DFT results

ZrS₂ [Pbcn, No. 60] by HSE06@PBE -> calculated band gap 1.59 eV; vs observed: ZrS2 (1T octahedral layered, P-3m1): band gap 1.68 eV
ZrSiC2 [P63mc] by DFT-PBE -> calculated band gap 0.87 eV
ReSSe [P-3m1], +3% biaxial strain in the (0001) plane, other dimensions held by DFT-PBE -> density of states within about 0.2 eV of the Fermi level 1.134 states/eV per atom
SnCdPCl [P3m1, No. 156] by rev-vdW-DF2 -> volume 24.2 Å³/atom